Compound; Symmetry; measured; Theory; Remark; Result
FeRu4Os; P-6m2; -; DFT (r2SCAN); -; "largest atomic magnetic moment 2.88 Bohr magnetons; net magnetization 0.00 T; absolute spin polarisation at the Fermi level 0.0 %; energetic preference for ferromagnetism over the lowest-lying alternative ordering -118.9 meV per magnetic atom"
CrV₃P₄; P-6m2, #187; -; DFT (r2SCAN); -; "largest atomic magnetic moment 0.97 Bohr magnetons; net magnetization 0.00 T; absolute spin polarisation at the Fermi level 0.0 %; energetic preference for ferromagnetism over the lowest-lying alternative ordering -29 meV per magnetic atom"
MgBiBa₂O₆; Fm-3m, #225; -; DFT (r2SCAN); -; "largest atomic magnetic moment 0.17 Bohr magnetons; net magnetization 0.08 T; absolute spin polarisation at the Fermi level 100 %; energetic preference for ferromagnetism over the lowest-lying alternative ordering 8 meV per magnetic atom"
MnNi₂ZnO₆; R3, #146; -; r²SCAN+U; -; "largest atomic magnetic moment 2.63 Bohr magnetons; net magnetization 0.00 T; energetic preference for ferromagnetism over the lowest-lying alternative ordering -28 meV per magnetic atom"
Hf6FeSb2; P-62m; -; DFT (r2SCAN); the magnetic order is undecided; "largest atomic magnetic moment 1.68 Bohr magnetons; net magnetization 0.09 T; absolute spin polarisation at the Fermi level 26 %; energetic preference for ferromagnetism over the lowest-lying alternative ordering 2 meV per magnetic atom"
Sr2Ir3Pt; R-3m; -; DFT (r2SCAN); -; "largest atomic magnetic moment 0.25 Bohr magnetons; net magnetization 0.07 T; absolute spin polarisation at the Fermi level 7 %; energetic preference for ferromagnetism over the lowest-lying alternative ordering 5 meV per magnetic atom"
MnTbLiN₂; P3m1, #156; -; DFT (r2SCAN); 4f moments left out; "largest atomic magnetic moment 3.70 Bohr magnetons; net magnetization 0.00 T; energetic preference for ferromagnetism over the lowest-lying alternative ordering -271 meV per magnetic atom"
Mn3GeSeS3; R3m; -; r²SCAN+rVV10; -; "largest atomic magnetic moment 4.32 Bohr magnetons; net magnetization 0.00 T; energetic preference for ferromagnetism over the lowest-lying alternative ordering -102 meV per magnetic atom"
RhLi; P-6m2, #187; -; DFT (r2SCAN); the magnetic order is undecided; "largest atomic magnetic moment 0.36 Bohr magnetons; net magnetization 0.00 T; absolute spin polarisation at the Fermi level 0.0 %; energetic preference for ferromagnetism over the lowest-lying alternative ordering -3 meV per magnetic atom"
Fe₃Cr₂B₄; Immm, #71; -; DFT (r2SCAN); -; "largest atomic magnetic moment 2.45 Bohr magnetons; net magnetization 1.42 T; absolute spin polarisation at the Fermi level 1 %; energetic preference for ferromagnetism over the lowest-lying alternative ordering 6 meV per magnetic atom"
Ir₇Ni; P-6m2, #187; -; r²SCAN+rVV10; the magnetic order is undecided; "largest atomic magnetic moment 0.54 Bohr magnetons; net magnetization 0.08 T; absolute spin polarisation at the Fermi level 10 %; energetic preference for ferromagnetism over the lowest-lying alternative ordering 1 meV per magnetic atom"
CoFeMnGe; F-43m, #216; saturation moment per atom 0.95 μB (quaternary Heusler, Y type, quoted from earlier experiment); DFT (r2SCAN); -; "largest atomic magnetic moment 2.97 Bohr magnetons; net magnetization 1.03 T; absolute spin polarisation at the Fermi level 81 %; energetic preference for ferromagnetism over the lowest-lying alternative ordering 16 meV per magnetic atom"
ZnAu₂Ti; P4/mmm, #123; -; DFT (r2SCAN); -; "largest atomic magnetic moment 0.83 Bohr magnetons; net magnetization 0.19 T; absolute spin polarisation at the Fermi level 35 %; energetic preference for ferromagnetism over the lowest-lying alternative ordering 16.9 meV per magnetic atom"
Li7BaZn4; P-3m1; -; DFT (r2SCAN); -; "largest atomic magnetic moment 0.17 Bohr magnetons; net magnetization 0.02 T; absolute spin polarisation at the Fermi level 13 %; energetic preference for ferromagnetism over the lowest-lying alternative ordering 46.8 meV per magnetic atom"
Ti4PdSb; I422; -; DFT (r2SCAN); -; "largest atomic magnetic moment 0.68 Bohr magnetons; net magnetization 0.00 T; absolute spin polarisation at the Fermi level 0.0 %; energetic preference for ferromagnetism over the lowest-lying alternative ordering -30.2 meV per magnetic atom"
Ca122; I4/mmm, #139; ordered moment 0.8 μB (for Fe); DFT (r2SCAN); -; "largest atomic magnetic moment 2.80 Bohr magnetons; net magnetization 0.00 T; absolute spin polarisation at the Fermi level 0.0 %; energetic preference for ferromagnetism over the lowest-lying alternative ordering -141 meV per magnetic atom"
CoTcTi; Ima2, #46; -; DFT (r2SCAN); the magnetic order is undecided; "largest atomic magnetic moment 0.16 Bohr magnetons; net magnetization 0.00 T; absolute spin polarisation at the Fermi level 0.0 %; energetic preference for ferromagnetism over the lowest-lying alternative ordering -0.3 meV per magnetic atom"
VBiS₂; P6₃/mmc, #194; -; DFT (r2SCAN); -; "largest atomic magnetic moment 1.29 Bohr magnetons; net magnetization 0.00 T; absolute spin polarisation at the Fermi level 0.0 %; energetic preference for ferromagnetism over the lowest-lying alternative ordering -86.9 meV per magnetic atom"
lanthanum cobalt manganite; C2/m, #12; La2CoMnO6 (P21/c): saturation moment per atom 0.568 μB (powder, 5 K, vibrating-sample magnetometry at 5 T); DFT (r2SCAN); -; "largest atomic magnetic moment 2.66 Bohr magnetons; net magnetization 0.60 T; energetic preference for ferromagnetism over the lowest-lying alternative ordering 7 meV per magnetic atom"
Mn₃SeS₂; I4/mmm, #139; -; r²SCAN+rVV10; -; "largest atomic magnetic moment 4.28 Bohr magnetons; net magnetization 0.00 T; energetic preference for ferromagnetism over the lowest-lying alternative ordering -112 meV per magnetic atom"
ZrNi₂N₂; P-3m1, #164; -; DFT (r2SCAN); -; "largest atomic magnetic moment 0.87 Bohr magnetons; net magnetization 0.00 T; absolute spin polarisation at the Fermi level 0.0 %; energetic preference for ferromagnetism over the lowest-lying alternative ordering -25 meV per magnetic atom"
BaMg3Rh2; P4/nmm; -; DFT (r2SCAN); -; "largest atomic magnetic moment 0.05 Bohr magnetons; net magnetization 0.02 T; absolute spin polarisation at the Fermi level 7 %"
CsCl-type BiTh; -; -; r²SCAN+rVV10; -; "largest atomic magnetic moment 0.38 Bohr magnetons; net magnetization 0.14 T; absolute spin polarisation at the Fermi level 8 %; energetic preference for ferromagnetism over the lowest-lying alternative ordering 27 meV per magnetic atom"
CoV; Pm-3m, #221; -; DFT (r2SCAN); -; "largest atomic magnetic moment 1.56 Bohr magnetons; net magnetization 0.95 T; absolute spin polarisation at the Fermi level 63 %; energetic preference for ferromagnetism over the lowest-lying alternative ordering 77 meV per magnetic atom"
CoCO3; R-3c; saturation magnetisation 0.0603 T (in the basal plane, spontaneous weak ferromagnetic moment of canted antiferromagnet, not sublattice saturation); r²SCAN+U; -; "largest atomic magnetic moment 2.64 Bohr magnetons; net magnetization 0.00 T; energetic preference for ferromagnetism over the lowest-lying alternative ordering -6 meV per magnetic atom"
Li3FeMoO5; P1; -; DFT (r2SCAN); the magnetic order is undecided; "largest atomic magnetic moment 3.85 Bohr magnetons; energetic preference for ferromagnetism over the lowest-lying alternative ordering -28 meV per magnetic atom"
MoVC₂; P6₃/mmc, #194; -; DFT (r2SCAN); -; "largest atomic magnetic moment 0.63 Bohr magnetons; net magnetization 0.00 T; absolute spin polarisation at the Fermi level 0.0 %; energetic preference for ferromagnetism over the lowest-lying alternative ordering -13 meV per magnetic atom"
NaCl-type chromium monotelluride; -; "CrTe (NiAs type, P63/mmc): ordered moment 2.45 μB (for Cr); CrTe (rock salt, Fm-3m): saturation magnetisation 0.0151 T (along [111], 300 K, approximate, 50 nm film on MgO(111), SQUID magnetometry)"; DFT (r2SCAN); -; "largest atomic magnetic moment 3.86 Bohr magnetons; net magnetization 0.99 T; absolute spin polarisation at the Fermi level 100 %; energetic preference for ferromagnetism over the lowest-lying alternative ordering 47 meV per magnetic atom"
CrTeCl; P3m1; -; r²SCAN+rVV10; the magnetic order is undecided; "largest atomic magnetic moment 3.09 Bohr magnetons; net magnetization 0.47 T; energetic preference for ferromagnetism over the lowest-lying alternative ordering 1 meV per magnetic atom"
HoCrO4; I41/a; -; DFT (r2SCAN); "4f moments left out; the magnetic order is undecided"; "largest atomic magnetic moment 0.78 Bohr magnetons; net magnetization 0.17 T; energetic preference for ferromagnetism over the lowest-lying alternative ordering 1 meV per magnetic atom"
Th₂GeON; P3m1, #156; -; DFT (r2SCAN); the magnetic order is undecided; "largest atomic magnetic moment 0.12 Bohr magnetons; net magnetization 0.03 T; absolute spin polarisation at the Fermi level 9 %; energetic preference for ferromagnetism over the lowest-lying alternative ordering 2.8 meV per magnetic atom"
gersdorffite-P213 (nickel arsenic sulfide); -; -; DFT (r2SCAN); -; "largest atomic magnetic moment 0.17 Bohr magnetons; net magnetization 0.05 T; absolute spin polarisation at the Fermi level 40 %; energetic preference for ferromagnetism over the lowest-lying alternative ordering 2 meV per magnetic atom"